GAM run on Bi2CuKS4 (space group P21), K-site Ca (CaK), 1 in 4 finished: computed maximum bandgap in the neighbourhood of the Fermi energy = 0.809 eV, computed occupied-unoccupied gap = 0.000 eV
HSE06 run on HfMnO4 (space group P2/c), neutral Mn vacancy (VMn), 24-atom cell (remark: not the ground state; doubtful) finished: computed maximum bandgap in the neighbourhood of the Fermi energy = 0.877 eV, computed occupied-unoccupied gap = 0.595 eV, net magnetic moment of the simulation cell (spin only) = 5 μB, highest spin magnetic moment among all atomic sites = 2.880 μB
HSE06 run on ordered PtS0.75Se1.25, Pt-site Bi (BiPt) (site 4 of 4) in a sheet, 8.33% Bi (remark: doubtful) finished: computed maximum bandgap in the neighbourhood of the Fermi energy = 0.726 eV
r2SCAN+D3(BJ) run on NNbO2Sr (space group Ima2), N-site S (SN), 1 in 6 finished: computed maximum bandgap in the neighbourhood of the Fermi energy = 1.441 eV, computed occupied-unoccupied gap = 0.000 eV [experimental value: undoped NNbO2Sr (alloy, I4/mcm): band gap 1.9 eV (optical absorption edge)]
r2SCANh run on Br2Cl4Cs2S (space group I4/mmm), Br-site Se (SeBr), 1 in 8 (remark: doubtful: the run may have ended in a false, metastable or unconverged electronic or spin state) finished: computed maximum bandgap in the neighbourhood of the Fermi energy = 1.862 eV, computed occupied-unoccupied gap = 0.000 eV
PBEsol run on Rb3NaBe2F8 (space group P-3m1) finished: computed maximum bandgap in the neighbourhood of the Fermi energy = 6.762 eV, computed occupied-unoccupied gap = 6.762 eV
PBEsol run on cubic antiperovskite Ca3OSi, neutral Si vacancy (VSi), 40-atom cell (remark: doubtful: the cell isn't fully relaxed) finished: computed maximum bandgap in the neighbourhood of the Fermi energy = 0.294 eV, computed occupied-unoccupied gap = 0.000 eV [experimental value: undoped Ca3OSi (Pnma): band gap 0.87 eV (powder, diffuse reflectance)]
MS-PBEl run on ordered GaTe0.5S0.5, 2D sheet finished: computed maximum bandgap in the neighbourhood of the Fermi energy = 1.194 eV, computed occupied-unoccupied gap = 1.194 eV
DD-RSH-CAM run on Ge2Si (space group P-3m1) finished: computed maximum bandgap in the neighbourhood of the Fermi energy = 0.855 eV, computed occupied-unoccupied gap = 0.855 eV
PBEsol run on CdO6Sb2 (space group P-31m), Sb-site As (AsSb), 1 in 6 finished: computed maximum bandgap in the neighbourhood of the Fermi energy = 1.539 eV, computed occupied-unoccupied gap = 1.539 eV [experimental value: CdO6Sb2 (P-31m): optical gap 3.48 eV (at an unstated temperature, from a diffuse-reflectance Tauc plot, on a powder)]
HSE06 run on Ag2AlBO4 (space group I-4), In substituting for Al, 1 in 4 finished: computed maximum bandgap in the neighbourhood of the Fermi energy = 2.028 eV, computed occupied-unoccupied gap = 2.028 eV
DD-RSH-CAM run on chalcopyrite AlCuS2 finished: computed maximum bandgap in the neighbourhood of the Fermi energy = 3.783 eV, computed occupied-unoccupied gap = 3.783 eV [experimental value: band gap 3.5 eV (chalcopyrite, 298 K)]
HISS+SOC run on Cd5ZnSe4Te2 (space group Cm) finished: computed maximum bandgap in the neighbourhood of the Fermi energy = 1.505 eV, computed occupied-unoccupied gap = 1.505 eV
mBJ run on Al5P2Sb3 (space group I-4m2), neutral Cu interstitial, 50-atom cell finished: computed maximum bandgap in the neighbourhood of the Fermi energy = 1.298 eV, computed occupied-unoccupied gap = 0.000 eV
PBEsol run on N4Th3 (space group R-3m), N-site P (PN) (3-fold site), 25% P finished: computed maximum bandgap in the neighbourhood of the Fermi energy = 1.222 eV, computed occupied-unoccupied gap = 1.222 eV [experimental value: undoped N4Th3 (R-3m): band gap 1.7 eV]
HISS run on Cu2Rb2Te4Ti (space group C222), Te-site Sb (SbTe), 1 in 16 (remark: doubtful) finished: computed maximum bandgap in the neighbourhood of the Fermi energy = 0.785 eV